Within PET-OMat-S (machine-learned potential), Fe2P-type FeMnP (remark: without LO-TO splitting) is found to have a top zone-centre optical mode of 442 1/cm. wurtzite SiGe (space group P6₃mc, no. 186) was studied in PBE, where its average volume per atom equals 21.9 Å³/atom. Within PET-OMat-S (machine-learned potential), ZrCoAuIn (space group P4mm) is found to have a formation energy of -0.27 eV per atom. Within r²SCAN, CuPb₂Tl₂O₆ (space group I4/mmm, no. 139) is found to have a formation energy of -0.85 eV per atom. Within PBEsol, CdGe₄S₅ (space group I4/mmm, no. 139) is found to have an average volume per atom of 19.2 Å³/atom. Within PET-OMat-S (machine-learned potential), MoSi2-type Al₂Fe (space group I4/mmm, no. 139) is found to have a wavenumber of the lowest-lying optical phonon at the Brillouin zone centre (negative if imaginary) of 254.1 1/cm. InAlN2 (space group P3m1) (+3% uniaxial strain along [0001]) was studied in PBE+D3(BJ), where its calculated min. direct gap equals 0.383 eV. In experiments on Al0.5In0.5N (alloy, wurtzite, P63mc), the optical gap is 2.56 eV (film, sputtered on sapphire, degenerate n-type 10^20-10^21 cm-3, Burstein-Moss shifted). MoWTeSe₃ (space group P1, no. 1) (-1% uniaxial strain along [001]) was studied in r²SCAN+rVV10, where its directionally averaged hole effective mass (harmonic mean) equals 1.050 m_e, its strain-induced change in total energy equals 1.093 meV atom⁻¹ and its uniaxial stress (tension positive) equals -1.635 GPa. Within LDA, VMo₃S₈ (space group P6̄m2, no. 187) (-4.5% biaxial strain in the (0001) plane) is found to have a density of states within about 0.4 eV of the Fermi energy of 0.216 states/eV per atom and a largest atomic spin magnetic moment of 0.000 Bohr magnetons. Within PBEsol, GaSc₂YN₄ (space group C2/m, no. 12) is found to have a directionally averaged hole effective mass (harmonic mean) of 0.261 m_e. Ga₃PAsSb (space group P3m1, no. 156) (on the lattice of Al3PAsSb) was studied in LDA, where its mean nearest-neighbour distance equals 2.432 Å and its avg. NN distance at the Ga site (4 neighbors) equals 2.488 Å. zinc metasilicate (ZnSiO₃) (space group Imm2, no. 44) (-1% biaxial strain in the (010) plane) was studied in rigid-ion Morse (force field), where its strain-induced change in total energy equals 2.462 meV atom⁻¹ and its mean in-plane stress σ∥ (positive = tensile) equals -4.415 GPa. Within r²SCAN, rutile vanadium dioxide (space group P4₂/mnm, no. 136) (spins alternating (001) planes) (remark: doubtful: it includes the strain energy of another functional's geometry) is found to have an energy difference E − EFM (reference initialized as FM) of 171.4 meV per V atom. Mg₂SO (space group P4/mmm, no. 123) (+1% biaxial strain in the (001) plane, other dimensions held) was studied in BLYP, where its strain-induced change in total energy equals 1.950 meV atom⁻¹ and its mean in-plane stress σ∥ (positive = tensile) equals 2.065 GPa. Within PBEsol, palladium (Pd) (space group Fm3̄m, no. 225) is found to have an average volume per atom of 14.6 Å³/atom. Experiment gives it a volume of 14.71 Å³/atom (diffraction). GaInSc₄N₆ (space group C2/m, no. 12) (-1.5% biaxial strain in the (001) plane) was studied in PBE, where its longest N–X distance (X = first-shell neighbor) equals 2.342 Å and its strain perpendicular to the (001) plane equals 1.403 %.